Calculated properties

1. Mn2TiRuO6 (P-1): r2SCAN+U V/N 11 Å³ per atom
2. Rb7V2Cl4F7 (I4/mmm): r2SCAN+U net spin moment 0.0 μB per atom
3. Hf4C3Br2 (R-3m): r2SCAN+rVV10 V/N 16 Å³ per atom
4. hexagonal Laves phase HfFe2: PBE maximum local moment m_max 1.84 μ_B, volume magnetization μ0M 0.83 T, absolute spin polarisation at the Fermi level 13 %, energy gain of the FM state over the most stable alternative spin configuration 46 meV per magnetic atom [measured: HfFe2 (Fd-3m): saturation moment per atom 1.12 μB (4.2 K, saturation magnetization)]
5. YCu5S4 (C2/c), no spin: PBE enthalpy of formation -0.6 eV atom⁻¹
6. LiMgZrF6 (P312): r²SCAN maximum local moment m_max 0.44 μ_B, volume magnetization μ0M 0.00 T, energy gain of the FM state over the most stable alternative spin configuration -13.2 meV per magnetic atom
7. LaMgAg2 (R-3m): r²SCAN decomposition energy (negative if stable) 7 meV per atom, electronic DOS g(EF) 0.80 per eV per atom
8. FeOs2O6 (P42/mnm): r2SCAN+U crystallographic density Dx 9.18 g/cm³, decomposition energy (negative if stable) -14 meV per atom, electronic DOS g(EF) 0.26 per eV per atom
9. Cs2MnSe4 (I-42d): r²SCAN enthalpy of formation -1.0 eV atom⁻¹
10. Y2HfWO8 (I-4): r²SCAN V/N 12 Å³ per atom
11. Ti2Co (Fd-3m): r²SCAN maximum local moment m_max 0.83 μ_B, volume magnetization μ0M 0.00 T, absolute spin polarisation at the Fermi level 0.0 %, energy gain of the FM state over the most stable alternative spin configuration -14 meV per magnetic atom
12. lanthanum gadolinium oxide (P-3m1): r²SCAN net spin moment 0.0 μB per atom